ordered In<sub>0.2</sub>Ga<sub>0.8</sub>Sb<sub>0.4</sub>As<sub>0.6</sub> (space group R3m, no. 160) by HSE06 hybrid DFT → theoretical electronic band gap 0.00 eV
L10 manganese aluminum, (110) biaxial strain, ε = -2.4% by rev-vdW-DF2 → theoretical electronic band gap 0.00 eV
BaSrZrS<sub>4</sub> (space group P2<sub>1</sub>/m, no. 11) by HSE06 hybrid DFT → theoretical electronic band gap 3.31 eV
ZnGePSb (space group Cc) by r2SCAN meta-GGA → theoretical electronic band gap 0.79 eV
Bi<sub>2</sub>OS<sub>2</sub> (space group P4/nmm, no. 129), under +2.25% shear between [001] and [100] by GAM → theoretical electronic band gap 1.11 eV [measured: Bi2OS2 (P4/nmm): optical gap = 0.99 eV (from a Tauc plot that assumes a direct transition, at an unstated temperature, by diffuse reflectance, on a powder)]
Mn<sub>3</sub>Ga<sub>2</sub>Al (space group Cmmm, no. 65) by HSE06 hybrid DFT → theoretical electronic band gap 0.00 eV
CuPtSb (space group F-43m) by rSCAN → theoretical electronic band gap 0.00 eV
NbTiN<sub>2</sub> (space group Pmc2<sub>1</sub>, no. 26), lattice parameters set to NbMoN<sub>2</sub> values by HSE06 hybrid DFT → theoretical electronic band gap 0.00 eV
Heusler ZrPd<sub>2</sub>Al (space group Fm-3m, no. 225), (001) biaxial strain, ε = +1% by SCAN → theoretical electronic band gap 0.00 eV [measured: unstrained ZrPd2Al (Heusler, Fm-3m): band gap = 0 eV (a metal, no gap)]
magnesium acetylide (space group P4<sub>2</sub>/mnm, no. 136), (001) biaxial strain, ε = +1% by HSE06 hybrid DFT → theoretical electronic band gap 3.82 eV
CsBrI<sub>2</sub> (space group R-3m, no. 166) by DFT-LDA → theoretical electronic band gap 1.51 eV
aluminum antimonate (space group P2<sub>1</sub>, no. 4) by HISS+SOC → theoretical electronic band gap 6.18 eV